Crystal, Symmetry, Method, Remark, Result, measured
B3 BeTe, -, r2SCAN, -, "r2SCAN-BTE κl ∥ a at 300 K 77.62 W/m-K; b-axis lattice thermal conductivity at 300 K from the Boltzmann transport equation with r2SCAN 77.62 W/m-K; lattice contribution to the c-axis thermal conductivity at 300 K from Boltzmann transport theory at the r2SCAN level 77.62 W/m-K; thermal-conductivity-weighted median phonon mean free path at 300 K from r2SCAN BTE calculations 162.7 nm; directionally averaged lattice thermal conductivity κl at 300 K for a monoisotopic composition (Peierls–Boltzmann equation, r2SCAN) 153.70 W/m-K; r2SCAN BTE 4ph share of heat-carrying phonon scattering at T = 300 K 10.0 %", -
In2OSc4, "I4/mmm, No. 139", r2SCAN, "without scattering by electrons; metallic, and in good metals electrons carry most of the heat; the lattice part leaves out scattering by electrons, so may be too high", "r2SCAN-BTE κl ∥ a at 300 K 8.47 W/m-K; b-axis lattice thermal conductivity at 300 K from the Boltzmann transport equation with r2SCAN 8.47 W/m-K; lattice contribution to the c-axis thermal conductivity at 300 K from Boltzmann transport theory at the r2SCAN level 1.99 W/m-K; directionally averaged lattice thermal conductivity κl at 300 K for a monoisotopic composition (Peierls–Boltzmann equation, r2SCAN) 6.32 W/m-K; largest eigenvalue of κ_lat (r2SCAN, phonon BTE, T = 300 K) 8.47 W/m-K", -
Ca2HgS4Zn, "I-42m, No. 121", r2SCAN, -, "r2SCAN-BTE κl ∥ a at 300 K 2.01 W/m-K; b-axis lattice thermal conductivity at 300 K from the Boltzmann transport equation with r2SCAN 2.01 W/m-K; lattice contribution to the c-axis thermal conductivity at 300 K from Boltzmann transport theory at the r2SCAN level 1.03 W/m-K; thermal-conductivity-weighted median phonon mean free path at 300 K from r2SCAN BTE calculations 7.5 nm; directionally averaged lattice thermal conductivity κl at 300 K for a monoisotopic composition (Peierls–Boltzmann equation, r2SCAN) 1.69 W/m-K; r2SCAN BTE 4ph share of heat-carrying phonon scattering at T = 300 K 22.0 %", -
NbCoSn, F-43m, r2SCAN, -, "r2SCAN-BTE κl ∥ a at 300 K 22.62 W/m-K; b-axis lattice thermal conductivity at 300 K from the Boltzmann transport equation with r2SCAN 22.62 W/m-K; lattice contribution to the c-axis thermal conductivity at 300 K from Boltzmann transport theory at the r2SCAN level 22.62 W/m-K; thermal-conductivity-weighted median phonon mean free path at 300 K from r2SCAN BTE calculations 56.6 nm; directionally averaged lattice thermal conductivity κl at 300 K for a monoisotopic composition (Peierls–Boltzmann equation, r2SCAN) 23.33 W/m-K; r2SCAN BTE 4ph share of heat-carrying phonon scattering at T = 300 K 3.1 %", "thermal conductivity 9.8 W/(m K) (polycrystal, 323 K, less the electrons' part, laser flash), thermal conductivity 10.8 W/(m K) (polycrystal, 95% dense, 295 K, less the electrons' part, laser flash)"
Cl2HfS2, "C2/m, No. 12", r²SCAN+D4, -, "r2SCAN-BTE κl ∥ a at 300 K 5.86 W/m-K; b-axis lattice thermal conductivity at 300 K from the Boltzmann transport equation with r2SCAN 9.15 W/m-K; lattice contribution to the c-axis thermal conductivity at 300 K from Boltzmann transport theory at the r2SCAN level 1.65 W/m-K; r2SCAN BTE 4ph share of heat-carrying phonon scattering at T = 300 K 6.2 %; thermal-conductivity-weighted median phonon mean free path at 300 K from r2SCAN BTE calculations 56.5 nm; directionally averaged lattice thermal conductivity κl at 300 K for a monoisotopic composition (Peierls–Boltzmann equation, r2SCAN) 5.37 W/m-K", -
AlCu2InTe4, "I-4, No. 82", r2SCAN, -, "r2SCAN-BTE κl ∥ a at 300 K 7.63 W/m-K; b-axis lattice thermal conductivity at 300 K from the Boltzmann transport equation with r2SCAN 7.63 W/m-K; lattice contribution to the c-axis thermal conductivity at 300 K from Boltzmann transport theory at the r2SCAN level 7.12 W/m-K; thermal-conductivity-weighted median phonon mean free path at 300 K from r2SCAN BTE calculations 156.2 nm; directionally averaged lattice thermal conductivity κl at 300 K for a monoisotopic composition (Peierls–Boltzmann equation, r2SCAN) 7.57 W/m-K; r2SCAN BTE 4ph share of heat-carrying phonon scattering at T = 300 K 15.2 %", -
K2Pb2O3, I213, r2SCAN, -, "r2SCAN-BTE κl ∥ a at 300 K 1.12 W/m-K; b-axis lattice thermal conductivity at 300 K from the Boltzmann transport equation with r2SCAN 1.12 W/m-K; lattice contribution to the c-axis thermal conductivity at 300 K from Boltzmann transport theory at the r2SCAN level 1.12 W/m-K; thermal-conductivity-weighted median phonon mean free path at 300 K from r2SCAN BTE calculations 26.6 nm; directionally averaged lattice thermal conductivity κl at 300 K for a monoisotopic composition (Peierls–Boltzmann equation, r2SCAN) 1.12 W/m-K; r2SCAN BTE 4ph share of heat-carrying phonon scattering at T = 300 K 9.9 %", -
As2Ge, "Pbam, No. 55", r²SCAN+D4, -, "r2SCAN-BTE κl ∥ a at 300 K 4.43 W/m-K; b-axis lattice thermal conductivity at 300 K from the Boltzmann transport equation with r2SCAN 1.43 W/m-K; lattice contribution to the c-axis thermal conductivity at 300 K from Boltzmann transport theory at the r2SCAN level 30.19 W/m-K; r2SCAN BTE 4ph share of heat-carrying phonon scattering at T = 300 K 7.0 %; thermal-conductivity-weighted median phonon mean free path at 300 K from r2SCAN BTE calculations 70.8 nm; directionally averaged lattice thermal conductivity κl at 300 K for a monoisotopic composition (Peierls–Boltzmann equation, r2SCAN) 12.51 W/m-K", -
cubic double perovskite Ba2O6WZn, -, r2SCAN, -, "r2SCAN-BTE κl ∥ a at 300 K 4.53 W/m-K; b-axis lattice thermal conductivity at 300 K from the Boltzmann transport equation with r2SCAN 4.53 W/m-K; lattice contribution to the c-axis thermal conductivity at 300 K from Boltzmann transport theory at the r2SCAN level 4.53 W/m-K; thermal-conductivity-weighted median phonon mean free path at 300 K from r2SCAN BTE calculations 10.7 nm; directionally averaged lattice thermal conductivity κl at 300 K for a monoisotopic composition (Peierls–Boltzmann equation, r2SCAN) 4.56 W/m-K; r2SCAN BTE 4ph share of heat-carrying phonon scattering at T = 300 K 11.6 %", -
BiTe3Y, "R3m, No. 160", r²SCAN+rVV10, -, "r2SCAN-BTE κl ∥ a at 300 K 2.87 W/m-K; b-axis lattice thermal conductivity at 300 K from the Boltzmann transport equation with r2SCAN 2.87 W/m-K; lattice contribution to the c-axis thermal conductivity at 300 K from Boltzmann transport theory at the r2SCAN level 0.94 W/m-K; thermal-conductivity-weighted median phonon mean free path at 300 K from r2SCAN BTE calculations 36.1 nm; directionally averaged lattice thermal conductivity κl at 300 K for a monoisotopic composition (Peierls–Boltzmann equation, r2SCAN) 2.24 W/m-K; r2SCAN BTE 4ph share of heat-carrying phonon scattering at T = 300 K 6.9 %", -
AsCu3SSe3, "Cm, No. 8", r2SCAN, without scattering by electrons, "r2SCAN-BTE κl ∥ a at 300 K 3.96 W/m-K; b-axis lattice thermal conductivity at 300 K from the Boltzmann transport equation with r2SCAN 4.10 W/m-K; lattice contribution to the c-axis thermal conductivity at 300 K from Boltzmann transport theory at the r2SCAN level 3.82 W/m-K; directionally averaged lattice thermal conductivity κl at 300 K for a monoisotopic composition (Peierls–Boltzmann equation, r2SCAN) 3.94 W/m-K; largest eigenvalue of κ_lat (r2SCAN, phonon BTE, T = 300 K) 4.10 W/m-K", -
LuCuS2, P3m1, r2SCAN, -, "r2SCAN-BTE κl ∥ a at 300 K 5.99 W/m-K; b-axis lattice thermal conductivity at 300 K from the Boltzmann transport equation with r2SCAN 5.99 W/m-K; lattice contribution to the c-axis thermal conductivity at 300 K from Boltzmann transport theory at the r2SCAN level 4.44 W/m-K; thermal-conductivity-weighted median phonon mean free path at 300 K from r2SCAN BTE calculations 74.0 nm; directionally averaged lattice thermal conductivity κl at 300 K for a monoisotopic composition (Peierls–Boltzmann equation, r2SCAN) 5.49 W/m-K; r2SCAN BTE 4ph share of heat-carrying phonon scattering at T = 300 K 16.0 %", -
GeO4Si, "I-4, No. 82", r2SCAN, -, "r2SCAN-BTE κl ∥ a at 300 K 13.50 W/m-K; b-axis lattice thermal conductivity at 300 K from the Boltzmann transport equation with r2SCAN 13.50 W/m-K; lattice contribution to the c-axis thermal conductivity at 300 K from Boltzmann transport theory at the r2SCAN level 8.98 W/m-K; thermal-conductivity-weighted median phonon mean free path at 300 K from r2SCAN BTE calculations 20.8 nm; directionally averaged lattice thermal conductivity κl at 300 K for a monoisotopic composition (Peierls–Boltzmann equation, r2SCAN) 12.10 W/m-K; r2SCAN BTE 4ph share of heat-carrying phonon scattering at T = 300 K 39.0 %", -
Al3As2CuSe2, "P-4m2, No. 115", r2SCAN, -, "r2SCAN-BTE κl ∥ a at 300 K 12.56 W/m-K; b-axis lattice thermal conductivity at 300 K from the Boltzmann transport equation with r2SCAN 12.56 W/m-K; lattice contribution to the c-axis thermal conductivity at 300 K from Boltzmann transport theory at the r2SCAN level 5.92 W/m-K; thermal-conductivity-weighted median phonon mean free path at 300 K from r2SCAN BTE calculations 93.9 nm; directionally averaged lattice thermal conductivity κl at 300 K for a monoisotopic composition (Peierls–Boltzmann equation, r2SCAN) 10.49 W/m-K; r2SCAN BTE 4ph share of heat-carrying phonon scattering at T = 300 K 14.9 %", -
GaHgSbTe, "R3m, No. 160", r²SCAN+rVV10, without scattering by electrons, "r2SCAN-BTE κl ∥ a at 300 K 2.15 W/m-K; b-axis lattice thermal conductivity at 300 K from the Boltzmann transport equation with r2SCAN 2.15 W/m-K; lattice contribution to the c-axis thermal conductivity at 300 K from Boltzmann transport theory at the r2SCAN level 1.23 W/m-K; directionally averaged lattice thermal conductivity κl at 300 K for a monoisotopic composition (Peierls–Boltzmann equation, r2SCAN) 1.86 W/m-K; largest eigenvalue of κ_lat (r2SCAN, phonon BTE, T = 300 K) 2.15 W/m-K", -
In2O5Pb, "Cmcm, No. 63", r2SCAN, -, "r2SCAN-BTE κl ∥ a at 300 K 4.51 W/m-K; lattice contribution to the c-axis thermal conductivity at 300 K from Boltzmann transport theory at the r2SCAN level 4.11 W/m-K; thermal-conductivity-weighted median phonon mean free path at 300 K from r2SCAN BTE calculations 23.1 nm; directionally averaged lattice thermal conductivity κl at 300 K for a monoisotopic composition (Peierls–Boltzmann equation, r2SCAN) 3.96 W/m-K; r2SCAN BTE 4ph share of heat-carrying phonon scattering at T = 300 K 20.1 %; largest eigenvalue of κ_lat (r2SCAN, phonon BTE, T = 300 K) 4.51 W/m-K", -
In4S9Sb2, "P-3c1, No. 165", r²SCAN+rVV10, -, "r2SCAN-BTE κl ∥ a at 300 K 1.23 W/m-K; b-axis lattice thermal conductivity at 300 K from the Boltzmann transport equation with r2SCAN 1.23 W/m-K; lattice contribution to the c-axis thermal conductivity at 300 K from Boltzmann transport theory at the r2SCAN level 1.61 W/m-K; thermal-conductivity-weighted median phonon mean free path at 300 K from r2SCAN BTE calculations 15.7 nm; directionally averaged lattice thermal conductivity κl at 300 K for a monoisotopic composition (Peierls–Boltzmann equation, r2SCAN) 1.37 W/m-K; r2SCAN BTE 4ph share of heat-carrying phonon scattering at T = 300 K 9.6 %", -
CrMgO4, "Cmcm, No. 63", r2SCAN, -, "r2SCAN-BTE κl ∥ a at 300 K 13.30 W/m-K; b-axis lattice thermal conductivity at 300 K from the Boltzmann transport equation with r2SCAN 8.29 W/m-K; lattice contribution to the c-axis thermal conductivity at 300 K from Boltzmann transport theory at the r2SCAN level 7.32 W/m-K; thermal-conductivity-weighted median phonon mean free path at 300 K from r2SCAN BTE calculations 22.7 nm; directionally averaged lattice thermal conductivity κl at 300 K for a monoisotopic composition (Peierls–Boltzmann equation, r2SCAN) 9.73 W/m-K; r2SCAN BTE 4ph share of heat-carrying phonon scattering at T = 300 K 8.4 %", -
CdP2Sr2, "Cmc21, No. 36", r²SCAN+rVV10, -, "r2SCAN-BTE κl ∥ a at 300 K 3.80 W/m-K; b-axis lattice thermal conductivity at 300 K from the Boltzmann transport equation with r2SCAN 1.96 W/m-K; lattice contribution to the c-axis thermal conductivity at 300 K from Boltzmann transport theory at the r2SCAN level 2.58 W/m-K; thermal-conductivity-weighted median phonon mean free path at 300 K from r2SCAN BTE calculations 39.1 nm; directionally averaged lattice thermal conductivity κl at 300 K for a monoisotopic composition (Peierls–Boltzmann equation, r2SCAN) 2.80 W/m-K; r2SCAN BTE 4ph share of heat-carrying phonon scattering at T = 300 K 5.6 %", -
AgInS5Zn3, "P1, No. 1", r2SCAN, -, "r2SCAN-BTE κl ∥ a at 300 K 4.31 W/m-K; b-axis lattice thermal conductivity at 300 K from the Boltzmann transport equation with r2SCAN 3.73 W/m-K; lattice contribution to the c-axis thermal conductivity at 300 K from Boltzmann transport theory at the r2SCAN level 3.63 W/m-K; thermal-conductivity-weighted median phonon mean free path at 300 K from r2SCAN BTE calculations 188.5 nm; directionally averaged lattice thermal conductivity κl at 300 K for a monoisotopic composition (Peierls–Boltzmann equation, r2SCAN) 3.91 W/m-K; r2SCAN BTE 4ph share of heat-carrying phonon scattering at T = 300 K 21.0 %", -
Zr6CI12, R-3, r2SCAN, -, "r2SCAN-BTE κl ∥ a at 300 K 0.55 W/m-K; b-axis lattice thermal conductivity at 300 K from the Boltzmann transport equation with r2SCAN 0.55 W/m-K; lattice contribution to the c-axis thermal conductivity at 300 K from Boltzmann transport theory at the r2SCAN level 0.37 W/m-K; thermal-conductivity-weighted median phonon mean free path at 300 K from r2SCAN BTE calculations 26.8 nm; directionally averaged lattice thermal conductivity κl at 300 K for a monoisotopic composition (Peierls–Boltzmann equation, r2SCAN) 0.49 W/m-K; r2SCAN BTE 4ph share of heat-carrying phonon scattering at T = 300 K 15.1 %", -
chalcopyrite As2BeSn, -, r²SCAN+rVV10, -, "r2SCAN-BTE κl ∥ a at 300 K 26.28 W/m-K; b-axis lattice thermal conductivity at 300 K from the Boltzmann transport equation with r2SCAN 26.28 W/m-K; lattice contribution to the c-axis thermal conductivity at 300 K from Boltzmann transport theory at the r2SCAN level 22.99 W/m-K; thermal-conductivity-weighted median phonon mean free path at 300 K from r2SCAN BTE calculations 239.1 nm; directionally averaged lattice thermal conductivity κl at 300 K for a monoisotopic composition (Peierls–Boltzmann equation, r2SCAN) 26.89 W/m-K; r2SCAN BTE 4ph share of heat-carrying phonon scattering at T = 300 K 7.8 %", -
Cu4GeO4, "P42/n, No. 86", r2SCAN, -, "r2SCAN-BTE κl ∥ a at 300 K 2.35 W/m-K; b-axis lattice thermal conductivity at 300 K from the Boltzmann transport equation with r2SCAN 2.35 W/m-K; lattice contribution to the c-axis thermal conductivity at 300 K from Boltzmann transport theory at the r2SCAN level 1.73 W/m-K; thermal-conductivity-weighted median phonon mean free path at 300 K from r2SCAN BTE calculations 14.3 nm; directionally averaged lattice thermal conductivity κl at 300 K for a monoisotopic composition (Peierls–Boltzmann equation, r2SCAN) 2.16 W/m-K; r2SCAN BTE 4ph share of heat-carrying phonon scattering at T = 300 K 25.4 %", -
CaLiMgN3Si, "C2/m, No. 12", r2SCAN, -, "r2SCAN-BTE κl ∥ a at 300 K 6.08 W/m-K; b-axis lattice thermal conductivity at 300 K from the Boltzmann transport equation with r2SCAN 4.56 W/m-K; lattice contribution to the c-axis thermal conductivity at 300 K from Boltzmann transport theory at the r2SCAN level 5.80 W/m-K; thermal-conductivity-weighted median phonon mean free path at 300 K from r2SCAN BTE calculations 13.2 nm; directionally averaged lattice thermal conductivity κl at 300 K for a monoisotopic composition (Peierls–Boltzmann equation, r2SCAN) 5.56 W/m-K; r2SCAN BTE 4ph share of heat-carrying phonon scattering at T = 300 K 11.6 %", -